Calculated properties

With PBE+D3(BJ), we obtain for trigonal Ga₄Al₄P₇As (space group P3m1) (uniaxial strain ε = +0.5% along [0001]) a mean electron mass of 0.31 m_e. With PBE+D3(BJ), we obtain for trigonal H₂CdO₂ (space group P3̄m1) a volume of 10 Å³/atom. Experimentally, H2CdO2 (Cm) has a volume of 9.85 Å³/atom (diffraction). With DFT (r2SCAN), we obtain for Si7Ge (space group P-43m) (+2.4% biaxial strain in the (001) plane, other dimensions held) a mean distance to the nearest neighbour of 2.400 Å, a shortest distance from Ge to its first shell of neighbours of 2.429 Å and a longest distance from Ge to its first shell of neighbours of 2.429 Å. Calculations on hexagonal WMoTe₄ (space group P6̄m2) (at p = 6 GPa) with rev-vdW-DF2 yield a lowest optical phonon at the zone centre (negative if imaginary) of 39.24 cm⁻¹. With DFT (r2SCAN), we obtain for orthorhombic Hf₂Zr₃Ti₃Si₈ (space group Pmm2) a density of states within about 0.4 eV of the Fermi level of 0.465 states/eV per atom. With PET-MAD-S 1.6 (machine-learned potential), we obtain for orthorhombic Ba₂OI₂ (space group Cmmm) (uniaxial strain ε = +1% along [010]) a volume of 35 Å³/atom. With DFT-PBEsol, we obtain for ZrV3O8 (space group C2/m) (-1% uniaxial strain along [010]) a longest distance from Zr to its first shell of neighbours of 2.069 Å and a mean transverse strain of 0.368 %. With PBE+U, we obtain for SrNi3Pb4O12 (space group R3) a volume of 13 Å³/atom. With MACE-MPA-0 (machine-learned potential), we obtain for cubic Hg₂Nb₂O₇ (space group Fd3̄m) (biaxially strained by +1% in the (001) plane) (remark: without LO-TO splitting) a top optical phonon of 813 cm-1. With DFT (r2SCAN), we obtain for an ultrathin sheet of In₂SbAsSe₃Te₃ a calculated band gap of 0.6 eV. With DFT-PBE, we obtain for cubic strontium titanate (space group Pm3̄m) (uniaxial strain ε = -1.6% along [111]) a calculated band gap of 1.8 eV. Experiment gives unstrained SrTiO3 (Pm-3m) a band gap of 3.22 eV (ellipsometry). With PET-MAD-S 1.6 (machine-learned potential), we obtain for orthorhombic ZrTiO₄ (zirconium titanate) (space group Pmma) (-4.5% (001) biaxial strain, out-of-plane dimension fixed) an energy relative to the unstrained cell of 80.84 meV/atom and a mean in-plane stress, positive in tension of -25.25 GPa. With PW91, we obtain for monoclinic Sc₅In₂N₇ (space group C2/m) (-2.25% (001) biaxial strain, out-of-plane dimension fixed) a mean electron mass of 0.38 m_e. With GW (G₀W₀@PBE), we obtain for CaTiO3 (space group P4mm) a calculated band gap of 4.0 eV. Experimentally, CaTiO3 (perovskite, Pnma) has a band gap of 3.56 eV. With LDA (VWN), we obtain for an ultrathin sheet of HfSSe a mean electron mass of 0.34 m_e. Calculations on an ultrathin sheet of BiInSeTe₂ with PW91 yield an ionization energy of 5.4 eV.